{"compound": "CuSb2Te2I", "space_group": "P-3m1", "method": "r²SCAN", "net spin moment [Bohr magnetons per atom]": 0.00}
{"compound": "Pd3Cd2Se2", "space_group": "R-3m", "method": "r2SCAN+rVV10", "E_form [eV per atom]": -0.44}
{"compound": "CsCu3O2", "space_group": "P-3m1", "method": "r²SCAN", "mean atomic volume [Å³ per atom]": 21.0, "measured": "volume 21.65 Å³/atom (diffraction)"}
{"compound": "InHfNbN4", "space_group": "Ima2", "method": "r²SCAN", "net spin moment [Bohr magnetons per atom]": 0.00}
{"compound": "InGa2Se2S", "space_group": "P1", "method": "r2SCAN+rVV10", "effective mass of electrons [m₀]": 0.17}
{"compound": "Bi2OS2", "space_group": "P4/nmm", "method": "HSE", "calculated direct band gap [eV]": 1.28, "measured": "band gap 0.99 eV (tetragonal layered, CeOBiS2 type, powder, diffuse reflectance)"}
{"compound": "TlGe3TeI5", "space_group": "P3m1", "method": "HSE06 with spin-orbit coupling", "fraction of the CBM spin texture along a single axis (HSE06) [%]": 50, "CBM spin splitting (HSE06) [meV]": 10, "HSE06 band-gap energy (SOC included) [eV]": 0.70, "fraction of the valence-band-edge spin texture along a single axis (HSE06) [%]": 50, "valence-band-edge spin splitting calculated with HSE06 [meV]": 169, "CBM Rashba splitting coefficient calculated with HSE06 [eV Å]": 0.36}
{"compound": "Be3ZnPo4", "space_group": "R3m", "method": "r²SCAN", "remark": "without LO-TO splitting", "top zone-centre optical mode [cm^-1]": 458}
{"compound": "Pd3Sb", "space_group": "Fm-3m", "method": "r²SCAN", "E_form [eV per atom]": -0.36}
{"compound": "CsSb3Te2", "space_group": "Cm", "method": "HSE", "calculated electronic band gap [eV]": 0.75}
{"compound": "RbTlTe3", "space_group": "C2/c", "method": "r2SCAN+rVV10", "volumetric mass density [g/cm3]": 6.10, "energy relative to competing phases [meV per atom]": 20, "cohesive energy (E_coh) [eV per atom]": 2.68}
{"compound": "AcPtSn", "space_group": "P-62m", "method": "r²SCAN", "net spin moment [Bohr magnetons per atom]": 0.00}